Computed values

lithium fluoride (P63/mmc); GGA-PBEsol; calculated smallest direct gap: 7.582 eV [experimental value: LiF (Fm-3m): band gap 13.6 eV (direct, at zone centre)]
K5H4F (R-3m), shear strain of +1.2% between the [0001] and [11-20] directions; r²SCAN+D3(BJ); calculated smallest direct gap: 4.122 eV
Mg2ZnO3 (Immm), uniaxial strain ∥ [001]: +0.8%; optB86b-vdW; calculated smallest direct gap: 3.634 eV
ScGaAl2N4 (P3m1), uniaxial strain ∥ [0001]: -1%; r²SCAN0; calculated smallest direct gap: 5.395 eV
InGa2P3 (I-4m2); HSE; calculated smallest direct gap: 2.050 eV
Ba2Ag5BiSe5S (Cm); DD-RSH-CAM+SOC; calculated smallest direct gap: 1.532 eV
In2Al2P3N (Pmm2); Hartree-Fock; calculated smallest direct gap: 6.838 eV
PtNiO4 (P2/m); M06-SX; calculated smallest direct gap: 2.218 eV
ordered Mg0.5Hg0.5Te (P3m1), under 1 GPa pressure; HSE; calculated smallest direct gap: 1.070 eV
SnNbAsO6 (P312); HISS; calculated smallest direct gap: 3.164 eV; hole mass (harmonic mean over directions): 1.706 m_e
Al3PSb2 (I-4m2), (110) biaxial strain, ε = -1%; r²SCANh; calculated smallest direct gap: 1.593 eV
AlSCl (P3m1), uniaxial strain ∥ [1-100]: +1.5%; r²SCAN+D3(BJ); calculated smallest direct gap: 4.458 eV
Na2MgZnAs2 (P-4m2); HSE; calculated smallest direct gap: 1.060 eV; hole mass (harmonic mean over directions): 0.193 m_e; shear modulus (Hill average): 21.32 GPa; Young's modulus (Hill average): 55.29 GPa; elastic constant C11: 76.31 GPa; elastic constant C12: 37.18 GPa
elpasolite K2LiAlH6, (001) biaxial strain, ε = +1.6%; HSEsol; calculated smallest direct gap: 3.743 eV
GaAlO3 (R3m); M06-2X; calculated smallest direct gap: 7.388 eV [experimental value: GaAlO3 (alloy, R-3c): band gap 6.45 eV (film, XPS energy-loss onset)]
orthorhombic SiS2 (Ibam); DD-RSH-CAM; calculated smallest direct gap: 5.537 eV